1. kesterite CZGeS (I-4, no. 82), Na_Cu defect (site 1 of 2), 1/10 substitution: HSE06 hybrid DFT computed largest spacing between adjacent energy levels near the Fermi level 2.036 eV, computed HOMO-LUMO energy gap ΔEHL 2.036 eV [experiment: undoped Cu2ZnGeS4 (I-4): band gap 2.07 eV (300 K, optical transmission)]
2. (110) IrRb2O2F4 surface (C2/m, no. 12), 5.2 Å thin film: r2SCAN meta-GGA conduction band minimum below the vacuum level 3.9 eV
3. Co3PtNi2, (100) film, about 11 Å thick (on the ordered crystal's own axes), with Fe for the outermost Ni: r2SCAN meta-GGA work function 4.2 eV
4. RuCo3Si8 (Fmmm), Ni substituting for Co (site 2 of 2), 1 in 6: DFT (PBEsol) substitution energy 0.0 eV
5. Sc4HfAl2 (R-3m), (0001) surface, 14.5 Å film: optB88-vdW N(E) within ~0.2 eV of EF 1.301 states/eV per atom
6. ordered In0.75Ga0.25Te0.125Se0.875, Hg_In defect (site 3 of 6) in a sheet, 1/12 substitution: DFT (PBEsol) net spin magnetic moment per cell 0.999 μ_B, maximum spin magnetic moment on a single atom 0.080 μ_B
7. 4H-ZnS (P63mc), Sn substituting for S (site 1 of 2), 1 in 16: r2SCAN meta-GGA substitution energy 4.7 eV
8. Li3ClI2 (Imm2, no. 44): PET-OMat-S (machine-learned potential) bulk elastic modulus 17 GPa
9. CrRu2 (C2/m), (100) surface, 18.5 Å film: r2SCAN+rVV10 work function 4.5 eV
10. ZnTi2N (P6_3/mmc, no. 194), Hf_Ti defect, 1/16 substitution: DFT-LDA N(E) within ~0.4 eV of EF 0.555 states/eV per atom
11. ZnRh4La2Ge3 (C222, no. 21), Si_Ge defect (4-fold site), 1/9 substitution: HSE06 hybrid DFT substitution energy -0.3 eV
12. Pd6Sb2P (P31m, no. 157), Sb_Pd^{0} defect (12-fold site), 27-atom supercell, referenced to the pure elements: DFT (PBEsol) E_f 1.3 eV
13. YbCd2 (P63/mmc), (10-10) surface, 15.4 Å film: HSE06 hybrid DFT work function 3.2 eV
14. Fe3PtNi3 (I4mm), (100) surface, 5.1 Å film: PET-OMat-S (machine-learned potential) (remark: doubtful: the cells may differ in a second way, such as a distortion that only some of them made, so their differences needn't come from the stated change) surface formation energy 2.2 J/m²
15. lithium hexachloroiridate(IV) (R-3, no. 148), ultrathin sheet, 2L: vdW-DF N(E) within ~0.2 eV of EF 0.855 states/eV per atom
16. (110) Pt3RuY4 surface (P4/mmm, no. 123), 9.7 Å thin film: r2SCAN+SOC (remark: doubtful) N(E) within ~0.2 eV of EF 0.547 states/eV per atom
17. Ni2TiSi6 (P-3m1, no. 164), Hf_Ti defect, 1/4 substitution: MACE-MPA-0 (machine-learned potential) substitution energy -0.1 eV
18. (10-10) In3AgRh2La3 surface (P-62m, no. 189), 19.6 Å thin film: DFT (PBEsol) work function 2.8 eV
19. K2Cu2GeS4 (P2/c), Ca substituting for K (site 2 of 2), 1 in 8: HSE06 hybrid DFT computed largest spacing between adjacent energy levels near the Fermi level 1.447 eV, computed HOMO-LUMO energy gap ΔEHL 0.000 eV [experiment: undoped K2Cu2GeS4 (monoclinic): band gap 2.3 eV (single crystal)]
20. ZnBeTe2 (Pmn2_1, no. 31): DFT (PBEsol) harmonic average of the effective mass of holes over crystal directions 0.283 m₀, arithmetic mean of the Voigt and Reuss shear moduli 30.89 GPa, Hill-averaged Young's modulus 78.04 GPa, νH 0.263, isotropic aggregate VP 4.180 km s⁻¹, vt (polycrystal) 2.370 km s⁻¹
21. Zr4GeP2 (P21/m), neutral Zr vacancy (next to 4 P), 28-atom cell: r2SCAN meta-GGA N(E) within ~0.4 eV of EF 0.464 states/eV per atom
22. ordered KI0.5Br1.5 (C2/m, no. 12): MACE-MPA-0 (machine-learned potential) bulk elastic modulus 10 GPa
23. (100) TlSe-type In0.5Ga0.5Se surface (I4/mcm, no. 140), 12.2 Å thin film: DFT (PBEsol) surface formation energy 0.2 J/m²
24. Zr3HfCN3 (P4mm, no. 99), V_Zr^{0} defect (next to 4 C and 2 N), 32-site supercell: r2SCAN+SOC N(E) within ~0.4 eV of EF 0.208 states/eV per atom
25. BaIr2Sn2 (I4/mmm), (101) surface, 8.3 Å film: DFT (PBEsol) work function 3.6 eV
26. Zn3AuSr2 (Fmmm, no. 69), Cd_Zn defect (site 2 of 2), 1/18 substitution: DFT (PBEsol) substitution energy 0.0 eV
27. NbFr2F6 (P-3m1, no. 164), Nb_i^{0} defect, 27-site supercell: DFT (PBEsol) N(E) within ~0.4 eV of EF 0.731 states/eV per atom
28. In4NP3 (Pmm2, no. 25), S_N defect, 1/4 substitution: DFT-LDA substitution energy -1.4 eV
29. RhTi2 (I4/mmm, no. 139), Lu_Ti defect, 1/18 substitution: r2SCAN meta-GGA N(E) within ~0.4 eV of EF 0.651 states/eV per atom
30. NbBaAs (P4/nmm, no. 129), V_Ba^{0} defect, 24-atom supercell, referenced to the pure elements: DFT (PBEsol) E_f 2.2 eV
31. (110) Pd4Mn surface (I4/m, no. 87), 12.9 Å thin film: r2SCAN meta-GGA (remark: not the ground state) N(E) within ~0.2 eV of EF 0.851 states/eV per atom, spin polarization near the Fermi level -27.01 %, maximum spin magnetic moment on a single atom 4.327 μ_B
32. Co2Se2BrCl (P-1): SCAN+rVV10 (remark: doubtful: it includes the strain energy of another functional's geometry) CoSeBr–CoSeCl mixing energy (C2/m endmembers as reference) 0.618 meV atom⁻¹